Formula & Space group & System & Functional & Remark & Volume [Å³ per atom] & observed \\
\hline
copper(I) gallium oxide & R3m, No. 160 & - & DFT (PBE) & - & 13 & CuGaO2 (R-3m): volume = 11.32 Å³/atom (diffraction) \\
KRbInAgCl6 & F-43m & - & DFT (r2SCAN) & - & 28 & - \\
Hg$_2$Cd$_2$S$_3$Se & P3m1, No. 156 & - & DFT (PBEsol) & - & 26 & - \\
AgCuAl$_2$ & P$\bar{6}$m2, No. 187 & - & EAM (force field) & doubtful: it relaxed to a cell whose proportions differ from the given one's by over 8% & 16 & - \\
TaRu$_3$ & Pm$\bar{3}$m, No. 221 & - & PET-MAD-S 1.6 (machine-learned potential) & - & 15 & - \\
AuLiZn$_2$ & Fm$\bar{3}$m, No. 225 & - & revTPSS & - & 14 & - \\
Cd$_3$S$_2$Se & P3m1, No. 156 & - & DFT (PBE) & - & 27 & - \\
Ni$_3$Cu & Cmmm, No. 65 & - & MACE-MPA-0 (machine-learned potential) & - & 11 & - \\
MgCd$_4$Te$_5$ & Imm2, No. 44 & - & MACE-MPA-0 (machine-learned potential) & - & 36 & - \\
PdIr$_3$GeSi & Pmma, No. 51 & - & PET-OMAD-S (machine-learned potential) & - & 14 & - \\
PtIrCu$_2$ & R3m, No. 160 & - & DFT (PBEsol) & - & 13 & - \\
MoWO$_5$ & I4mm, No. 107 & under an applied pressure of 20 GPa & DFT (PBE) & - & 14 & - \\
Pb$_3$Si$_5$ & Amm2, No. 38 & - & MACE-MPA-0 (machine-learned potential) & - & 28 & - \\
simple cubic elemental antimony & - & - & optB88-vdW & - & 30 & volume = 31.55 Å³/atom (diffraction) \\
Ba$_2$RuTaO$_6$ & P4/mmm, No. 123 & +1.2% equibiaxial strain in (001) & SevenNet-0 (machine-learned potential) & - & 14 & - \\
CaAl2Si2 & P-3m1 & +2% biaxial strain in the (0001) plane & DFT (r2SCAN) & - & 22 & unstrained CaAl2Si2 (P-3m1): volume = 21.11 Å³/atom (diffraction) \\